We ran r2SCAN on ZnCuY₂As₂O₂ [P4̄m2] (T/K = 600) and found that its cubic forces at classical thermal displacements percent of harmonic is 25, its four phonon percent of heat carrying phonons scattering is 17 and its tunnelling percent of conductivity is 8. When wurtzite lithium bromide [P6₃mc] is calculated with r2SCAN, the static dielectric constant is 5. Measurements on LiBr (Fm-3m) find a static permittivity of 13.25 (tabulated).